First-principles data

Q: What does DFT-PBEsol give for Pd (space group Fm-3m)?
A: The elastic stiffness c44 is 77.51 GPa.
Experimentally, it has a C44 of 71.7 GPa (at room temperature, on a single crystal).

Task: estimate the DFT-r2SCAN result for the cobalt copper antimonide Co3Cu3Sb2 (space group P-4m2) (remark: doubtful).
Answer: V/N 13.6 Å3/atom

Task: estimate the PET-OMat-S (machine-learned potential) result for Ga8P7Sb (space group Cm).
Answer: formation energy from the elements -0.35 eV atom⁻¹

Q: What does DFT-PBEsol give for the strontium aluminum hafnium oxide SrAl2HfO6 (space group R32) (at 12 GPa)?
A: The a-axis lattice constant is 5.168 Å, the lattice parameter c is 12.42 Å, the calculated density is 7.215 g/cc, the avg. NN distance r_NN is 1.920 Å and the mean bond length between the Hf site and its 3 nearest neighbours is 2.035 Å.

Task: estimate the SevenNet-0 (machine-learned potential) result for the tungsten niobium chromium nitride WNb2CrN4 (space group P-3m1) (remark: not the ground state).
Answer: elastic stiffness c11 356.7 GPa, elastic stiffness c12 310.0 GPa, elastic stiffness c13 197.1 GPa, elastic stiffness c33 494.2 GPa and elastic stiffness c44 -65.27 GPa

Q: What does PBE0@PBE give for ZnSnO2 (space group P4mm)?
A: The computed smallest valence-to-conduction band gap at the same k-point is 3.296 eV.

Q: What does DFT-r2SCAN give for NbSiAs (space group P4/nmm)?
A: The density of states within about 0.2 eV of the Fermi energy is 0.184 states/eV per atom, the modulus of rigidity (Hill average) is 95.92 GPa, the E_VRH is 239.9 GPa, the elastic stiffness c11 is 303.8 GPa, the elastic stiffness c12 is 89.81 GPa and the elastic stiffness c13 is 83.65 GPa.

Q: What does DFT (LDA) give for W5Co intermetallic (space group Cmmm) (at 2.5 GPa)?
A: The magnetic moment is 0.22 μB/atom.

Task: estimate the PBEsol0 result for zinc-blende indium phosphide (+1.5% biaxial strain in the (001) plane).
Answer: computed energy band gap 1.75 eV
Measurements on unstrained InP (F-43m) find a band gap of 1.35 eV (300 K).

Task: estimate the DFT-PBEsol result for Nb3Co3Ge2Si (space group P-62m) (-1% biaxial strain in the (10-10) plane).
Answer: V/N 13.4 Å3/atom

Q: What does DFT-r2SCAN give for B20 PtAl?
A: The a-axis lattice constant is 4.878 Å, the calculated density is 12.71 g/cc, the avg. NN distance r_NN is 2.604 Å and the smallest separation between any platinum atom and another atom is 2.604 Å.
Experiment gives it a = 4.866 Å (FeSi type) and a density of 12.8 g/cm³ (X-ray).

Task: estimate the DFT-PBE result for MnCoPtNi intermetallic (space group Pmmm) (+1.5% biaxial strain in the (001) plane).
Answer: density of states within about 0.2 eV of the Fermi energy 1.158 states/eV per atom, avg. Fermi velocity v_F 2.771 10⁵ m/s, electron spin polarization in an energy window around E_F -17.73 %, largest local magnetic moment (spin contribution) 3.213 μB, strain energy 2.283 meV/atom and ⟨σ_∥⟩ (tension positive) 2.724 GPa

Task: estimate the PBE+D3(BJ) result for TaMoS4 (space group C2/m) (-1.5% uniaxial strain along [010]).
Answer: a-axis lattice constant 24.52 Å, b-axis length 3.184 Å, lattice parameter c 5.626 Å, calculated density 6.293 g/cc, avg. NN distance r_NN 2.418 Å and min. S–1NN distance 2.408 Å

Task: estimate the DFT-r2SCAN result for CuBiNF (space group P3m1).
Answer: m_h* (harmonic average over directions) 2.321 m_e

Q: What does PET-MAD-S 1.6 (machine-learned potential) give for Pt3PdGeSi3 (space group Pm) (-0.8% biaxial strain in the (001) plane)?
A: The V/N is 15.2 Å3/atom.

Task: estimate the DFT (LDA) result for ordered GeS0.25Se0.75 (space group Pm) (at 2 GPa).
Answer: V/N 20.2 Å3/atom